Calculated properties

Formula & Symmetry & System & Method & Remark & Result & measured \\
\hline
AuO3Ta & R-3c & on the lattice of AgTaO3 & PBEsol & without LO-TO splitting & highest phonon wavenumber at q = 0 (without LO–TO splitting) 864 cm-1 & - \\
Lu2NbO8Ta & I-4 & - & r2SCAN & - & total (electronic + ionic) dielectric constant 21.1 & - \\
CaPd3Si6Sr2 & C2/m & - & HSE06 & without LO-TO splitting & highest phonon wavenumber at q = 0 (without LO–TO splitting) 342 cm-1 & - \\
tricopper silicide (Cu3Si) & P4/mmm & - & PET-MAD-S 1.6 (machine-learned potential) & - & V/N 11.7 Å³ per atom & - \\
Cd4Hg2SSe2Te3 & C2 & - & PBEsol & doubtful: it relaxed to a cell whose proportions differ from the given one's by over 8% & maximum zone-centre phonon frequency ω_max of the modelled cell 254.1 cm-1; ΔH_mix relative to Cd2HgSeTe2 (Imm2) and Cd2HgSeS2 (Imm2) 15.20 meV per atom & - \\
BaSrLuBiO6 & F-43m & - & r2SCAN+D3(BJ) & - & V/N 15.1 Å³ per atom & - \\
O4TeZn & P2/c & +2.4% biaxial strain in the (010) plane & HSE06 & - & calculated bandgap 2.73 eV & - \\
PtS3Se5V3 & P3m1 & on the lattice of Sn3PtS3Se5 & r2SCAN+rVV10 & - & magnetic moment 0.30 μB per atom & - \\
CsIn2RbSe4 & P-6m2 & - & r2SCAN & - & total (electronic + ionic) dielectric constant 13.7 & - \\
Bi2Mg2Sr & I4/mmm & -2% biaxial strain in the (001) plane & r2SCAN & - & ΔE vs. the undeformed cell 6.665 meV per atom; ⟨σ_∥⟩ (tension positive) -1.782 GPa & - \\
AgBrCaI5 & P1 & on the lattice of SrAgI5Br & MS-PBEl & doubtful: the average over energy may be far from the value at the Fermi level itself, and can even change the other way & DOS within ~0.2 eV of E_F 0.594 states/eV per atom & - \\
Mn3Ge & I4/mmm & +1% biaxial strain in the (100) plane, other dimensions held & PBEsol & not the ground state & DOS within ~0.2 eV of E_F 0.723 states/eV per atom; average v_F 2.619 10⁵ m/s; DOS spin polarization near E_F -14.21 %; largest atomic spin magnetic moment 1.828 Bohr magnetons; ΔE vs. the undeformed cell 3.309 meV per atom; ⟨σ_∥⟩ (tension positive) 4.509 GPa & unstrained Mn3Ge (D0_22, I4/mmm): ordered moment 1.9 μB (for Mn, 298 K, composition Mn3.4Ge, site II) \\
InBNP & R3m & - & SCAN+rVV10 & doubtful: the gap is so narrow that the bands may be inverted & average electron effective mass 0.15 m0 & - \\
CaH6RuSr & F-43m & - & HSE06 & - & calculated bandgap 3.80 eV & - \\
antifluorite dimagnesium silicide & - & -1.2% uniaxial strain along [001] & r2SCAN & - & V/N 20.9 Å³ per atom & unstrained Mg2Si (Fm-3m): volume 21.34 Å³/atom (diffraction) \\
ordered AlTe0.75S0.25 & Cm & - & r2SCAN+D3(BJ) & - & V/N 29.2 Å³ per atom & - \\